DFT results

Crystal, Space group, System, Theory, Volume [Å³ per atom], lab value
monoclinic In₃PAsBi, Pm, -, GGA-PBE, 31.8, -
delafossite CuScO2, R-3m, at 6 GPa, GGA-PBE, 12.7, CuScO2 (R-3m) at ambient pressure: volume = 12.75 Å³/atom (diffraction)
trigonal CdZnTe₂, P3m1, (0001) in-plane biaxial strain of -2.4%, GGA-PBE, 31.7, -
rhombohedral SiGe, R3̄m, (0001) in-plane biaxial strain of -2%, SevenNet-l3i5 (machine-learned potential), 21.3, -
tetragonal FePdCo₂, P4/mmm, -, PET-OMat-S (machine-learned potential), 12.3, -
IrCu, R-3m, -, r²SCAN+D3(BJ), 12.9, -
Zn2SeTe, P-4m2, +0.5% biaxial strain in the (100) plane, RPBE, 27.6, -
trigonal GeBi₂Ga₂Te₇, P3m1, under 1.5 GPa, rev-vdW-DF2, 28.9, -